With r2SCAN meta-GGA, we obtain for trigonal HfTi$_3$Sb$_2$As$_2$ (P3m1, trigonal) an absorption of a small sphere in water (400 to 700 nm) of 13 μm²/μm³ and an absorption of a small sphere in water (700 to 1350 nm) of 5.7 μm²/μm³.
Calculations on tetragonal UOS (P4/nmm, tetragonal) with r2SCAN meta-GGA yield a volume of 16.6 Å³/atom. In the lab, it shows a volume of 16.48 Å³/atom (diffraction).
Calculations on monoclinic MgGa$_2$O$_4$ (Cm, monoclinic) with r2SCAN with spin–orbit coupling yield a valence spin splitting of 0.00 meV and a conduction spin splitting of 0.00 meV.
Calculations on orthorhombic Y$_2$PtZn$_5$ (Cmcm, orthorhombic) with r2SCAN meta-GGA yield a states at the Fermi level of 0.39 per eV per atom.
With r2SCAN meta-GGA, we obtain for rhombohedral NiHf$_3$S$_6$ (R$\bar{3}$, rhombohedral) a mean Bader basin volume (Ni) of 11.0 Å³, a mean Bader basin volume (Hf) of 12.3 Å³ and a mean Bader basin volume (S) of 24.2 Å³.
With r2SCAN meta-GGA, we obtain for trigonal KNaIrF$_6$ (P312, trigonal) an effective density of valence states at 300 K of 1.8e+21 per cm³, a distance to the next valence band of its spin of 0.00 eV and a distance to the valence top of the other spin of 0.29 eV.
With r2SCAN+U, we obtain for monoclinic CaMo(PO$_4$)$_2$ (C2/m, monoclinic) a field gradient Vzz (Ca) of -4.05 ×10²¹ V/m², a field gradient's asymmetry (Ca) of 0.73, a quadrupole coupling size (Ca) of 3.99 MHz, a highest NQR line (Ca) of 0.806 MHz, a field gradient Vzz (Mo) of 15.5 ×10²¹ V/m² and a field gradient's asymmetry (Mo) of 0.54.
With r2SCAN meta-GGA, we obtain for CaScZn17 (R3m) a volume of 15.3 Å³/atom.